| crystal | space group | system | theory | remark | result | experimental value |
|---|---|---|---|---|---|---|
| Hf2TaC3 | P-3m1, No. 164 | neutral Hf monovacancy, 24-atom cell, μi = μi(pure element) | LAK | doubtful: it includes the strain energy of another functional's geometry | formation energy E_f 7.48 eV | - |
| PtCuAl2(001) surface | P21, No. 4 | slab thickness = 14.5 Å | PBEsol | - | mean density of states in a window of roughly ±0.2 eV centred on EF 0.295 states/eV per atom | - |
| Hf2ZrTiS8 | P2/m, No. 10 | neutral S monovacancy (next to 2 Hf and 1 Zr), 24-site supercell | PBE+D3(BJ) | doubtful: the moment doesn't fit the electron count, so bands are partly filled on this k-mesh | calculated electronic gap between occupied and empty levels 0.000 eV | - |
| Pd2GaSb | Pmn21, No. 31 | - | MACE-MPA-0 (machine-learned potential) | - | G_VRH 30.80 GPa; Young's modulus E in the Hill approximation 82.83 GPa | - |
| θ-Al2O3(100) surface | C2/m, No. 12 | slab thickness = 17.4 Å | HSE06+D3(BJ) | - | calculated minimum direct band gap 6.152 eV | bulk Al2O3 (sapphire, R-3c): band gap = 9.0 eV (300 K) |
| CoPdSi2(010) surface | P21/m, No. 11 | slab thickness = 9.9 Å | PBE | - | surface energy σ 1.72 J/m² | - |
| TaN | P-62m | neutral Ta vacancy (6-fold site), 36-atom cell, Ta-rich | PET-OMat-S (machine-learned potential) | - | formation energy E_f 3.01 eV | - |
| Mg3PAs | Pm, No. 6 | substitutional Ag impurity at the Mg site (site 2 of 3), substitution level 1/18 | SCAN | doubtful: it includes the strain energy of another functional's geometry | substitutional energy 1.88 eV | - |
| YPtGa3 | I-4m2, No. 119 | neutral antisite Pt on the Ga sublattice (5-fold site), 25-atom cell, μi = μi(pure element) | r²SCAN | - | formation energy E_f -0.45 eV | - |
| Al2AsP | P-4m2, No. 115 | - | GFN1-xTB (tight binding) | - | V/N 21.4 Å³/atom | - |
| SnSi5 | P31m, No. 157 | neutral H interstitial, supercell of 36 atoms, under silicon-rich conditions | PBE | - | formation energy E_f 1.14 eV | - |
| KLaTi2O6 | I-42m | (100) surface, 5.5 Å film | PBE | - | mean nearest-neighbor separation 1.989 angstrom; geometric slab thickness excluding atomic radii 4.636 angstrom; minimum atomic pair distance r_min 1.783 angstrom | - |
| rock-salt CdS | Fm-3m, No. 225 | - | MACE-MPA-0 (machine-learned potential) | - | polycrystalline longitudinal sound velocity 4.414 km/s; aggregate shear-wave velocity VS 2.309 km/s; θD from elastic constants 279.3 K | CdS (P63mc): longitudinal speed of sound = 4.5 km/s (single crystal, 300 K, piezoelectrically active mode), transverse speed of sound = 1.79 km/s, Debye temperature = 219 K |
| SrZn2Sb2 | P-3m1, No. 164 | neutral Sr monovacancy, 30-atom cell, μi = μi(pure element) | r²SCAN | doubtful: it includes the strain energy of another functional's geometry | formation energy E_f 3.58 eV | - |
| TaSiC2 | P63mc | (11-20) surface, 8.0 Å film | PBE | - | mean density of states in a window of roughly ±0.2 eV centred on EF 0.329 states/eV per atom | - |
| KO3Cl phase II(11-20) surface | R3m, No. 160 | slab thickness = 8.6 Å | HSE06@PBE | - | CBM depth below vacuum 0.81 eV | - |
| Li2Sn5(100) surface | P4/mbm, No. 127 | slab thickness = 15.3 Å | r²SCAN | doubtful: it includes the strain energy of another functional's geometry | surface energy σ 0.50 J/m² | - |
| beta-GaN(110) surface | - | slab thickness = 4.8 Å | PBE0@PBE | - | CBM depth below vacuum 3.83 eV | GaN (P63mc): electron affinity = 4.1 eV |
| W4Mo3(110) surface | I4/mmm, No. 139 | slab thickness = 4.4 Å | EAM (force field) | - | surface energy σ 2.39 J/m² | - |
| PtNiSi2 | Pmc21, No. 26 | - | PBEsol | - | mean density of states in a window of roughly ±0.2 eV centred on EF 0.256 states/eV per atom | - |
| TaTi3Si4 | Pmmm | neutral Ti vacancy (site 1 of 3), 32-atom cell, from the pure elements | PBE | doubtful: it includes the strain energy of another functional's geometry | formation energy E_f 1.72 eV | - |
| orthorhombic WP2(010) surface | - | slab thickness = 16.8 Å | PBEsol | - | calculated band gap 0.00 eV | bulk WP2 (Cmc21): band gap = 0 eV (a metal, no gap) |
| AlB2P2As | P3m1 | (11-20) surface, 8.3 Å film | r²SCAN | - | E_vac − E_VBM 4.87 eV | - |
| Al3Ga5As8 | Cm, No. 8 | - | PBEsol | - | calculated band gap 0.90 eV | - |
| MnTaSe2Te2 | P-6m2 | - | r2SCAN+rVV10 | not the ground state | mean density of states in a window of roughly ±0.4 eV centred on EF 0.460 states/eV per atom; spin polarisation of the electronic states near the Fermi level 25.30 %; maximum local spin moment 3.426 μB | - |
| InN | - | - | LDA | - | a-axis lattice constant 3.508 angstrom; unit-cell parameter c 5.670 angstrom | a = 3.544, c = 5.718 Å (wurtzite) |
| CdMg4O5 | Cm | - | PBE | - | crystallographic density Dx 3.683 g/cm^3; mean nearest-neighbor separation 2.013 angstrom; a-axis lattice constant 11.07 angstrom; b-axis lattice constant 3.322 angstrom; unit-cell parameter c 8.182 angstrom; conventional unit cell angle β 119.7 deg | - |
| Ba2LaCu3O7 | Pmmm, No. 47 | - | PBE | - | a-axis lattice constant 3.912 angstrom; b-axis lattice constant 3.985 angstrom; unit-cell parameter c 11.92 angstrom | a = 3.897, b = 3.934, c = 11.791 Å (X-ray powder diffraction, on the paper's own axes) |
| CrOBr | - | 2D sheet | rev-vdW-DF2 | - | maximum local spin moment 2.869 μB | - |
| AlGa2P2As | Imm2 | - | PBEsol | - | V/N 21.0 Å³/atom | - |
| Be5Zr | P6/mmm, No. 191 | - | r²SCAN | - | calculated band gap 0.00 eV | - |
| 2H-MoTe2 | P63/mmc | - | r2SCAN+rVV10 | - | electron effective mass 0.51 mₑ | - |